Measurements on unstrained Bi2Te3 (R-3m) find a volume of 33.87 Å³/atom (diffraction). At the GFN1-xTB (tight binding) level, rhombohedral Bi2Te3 (-3.6% strain applied along the [1-100] axis) shows a volume of 30.0 Å³ per atom.